HSE06@PBE run on 4H-SiC (101̄0) surface, 8.0 Å layer with hydrogen surface passivation finished: theoretical band gap = 3.8 eV; vs experiment: bulk SiC (4H, P63mc): band gap = 3.3 eV (indirect)
GGA-PBE run on magnesium zinc sulfide Mg₄ZnS₅ (space group C2/m, #12) finished: lattice constant a = 12.19 Å, lattice constant b = 3.679 Å, lattice constant c = 9.006 Å
GGA-PBE run on tetragonal CsAuCl₃, Pt incorporated on the Au sublattice (4-fold site), 1-in-6 replacement (remark: doubtful) finished: lattice constant a = 7.591 Å, lattice constant c = 11.22 Å, mean distance from the doped site to its 4 nearest neighbours = 2.316 Å, change in volume per atom = -1.421 %
PBE+D3 run on magnesium mercury selenide MgHgSe₂ (space group P3m1, #156), (112̄0) surface plane, d_slab = 8.5 Å finished: ionization energy = 5.8 eV
GGA-PBE run on rhodium iridium oxide RhIrO₄ (space group Cmmm, #65), (100) surface plane, d_slab = 9.6 Å finished: work function = 6.3 eV
GGA-PBE run on lanthanum manganese germanide LaMn₂Ge₂ (space group I4/mmm, #139), (101) surface plane, d_slab = 3.8 Å finished: work function = 4.4 eV
r2SCAN+D3(BJ) run on sodium lithium chloride Na₃LiCl₄ (space group P4̄3m, #215) finished: volume = 26 Å³/atom
GW (G₀W₀@PBE) run on potassium sodium telluride KNaTe (space group F4̄3m, #216) finished: theoretical band gap = 3.3 eV
r2SCAN+rVV10 run on 3R-MoTe₂, two-dimensional crystal, 2-layer (remark: doubtful) finished: electron affinity = 4.0 eV; vs experiment: MoTe2 (P63/mmc): electron affinity = 4.14 eV (film, 5.6 nm, UPS valence edge combined with the Tauc gap)
HSE run on Ge₂Sc₂Se₅ (space group P3̄m1, #164), two-dimensional crystal, 2-layer finished: theoretical smallest direct gap = 1.279 eV
MACE-MPA-0 (machine-learned potential) run on scandium gallium aluminum oxide ScGa₂AlO₆ (space group Cm, #8) finished: energy of formation = -2.7 eV/atom
r²SCAN run on TaSiAs (space group P4/nmm, #129), neutral interstitial O, 24-atom cell, μi = μi(pure element) (remark: doubtful: it includes the strain energy of another functional's geometry) finished: defect formation energy = 0.1 eV
GGA-PBEsol run on Sr2MgB2S6 (space group C2/m) finished: lattice constant a = 10.97 Å, lattice constant b = 6.310 Å, lattice constant c = 7.376 Å
GGA-PBEsol run on PdTeSe (space group P3m1, #156), S incorporated on the Te sublattice, 1-in-9 replacement finished: density of states within about 0.4 eV of the Fermi level = 0.410 states/eV per atom
PBE+D3(BJ) run on Sc₂SeTe₂ (space group R3̄m, #166) finished: volume = 26 Å³/atom
PBE+D3(BJ) run on CdGeI4 (space group Pm), sheet, 3 layers finished: electron affinity = 4.0 eV
DFT-LDA run on lead cadmium telluride PbCdTe₂ (space group Pmn2₁, #31), (100) surface plane, d_slab = 4.6 Å (remark: doubtful: it includes the strain energy of another functional's geometry) finished: surface energy = 0.3 J/m2
PET-OMat-S (machine-learned potential) run on MgCd₃S₂Se₂ (010) surface (space group Cm, #8), d_slab = 4.2 Å finished: surface energy = 0.3 J/m2
PET-OMat-S (machine-learned potential) run on La₂Pt₃AuSn₃Si (space group P1, #1) finished: shear modulus (Hill average) = 20.22 GPa, Young's modulus (Hill average) = 56.58 GPa, highest zone-centre vibration of the computed cell = 321.8 cm⁻¹, energy of mixing from La2Pt3AuSi4 and La2Pt3AuSn4 in the C2 structure = 19.50 meV/atom
rev-vdW-DF2 run on NiO₈Cl₂ (space group R3̄, #148), two-dimensional crystal, 2-layer finished: largest spin moment on one atom = 1.584 μB
DFT-LDA run on cesium iodide CsI, (110) slab, ca. 10 Å thick, outermost cesium exchanged for rubidium finished: electron affinity = 2.0 eV
GGA-PBE run on ScSbSeTe2 (space group R3m), sheet, 1 layer (remark: doubtful) finished: ionization energy = 4.4 eV
r2SCAN+rVV10 run on hafnium titanium oxide HfTiO₄ (space group C2, #5), (100) surface plane, d_slab = 9.7 Å finished: theoretical band gap = 3.5 eV; vs experiment: HfTiO4 (orthorhombic, Pbcn): optical gap = 3.42 eV (nanostructure, nanocrystalline sputtered film, allowed indirect transition, optical transmission)
r2SCAN+SOC run on MnP-type IrSi (space group Pnma), (100) surface, 11.1 Å film finished: work function = 5.1 eV; vs experiment: IrSi (Pnma): work function = 5.08 eV (photoemission in UHV)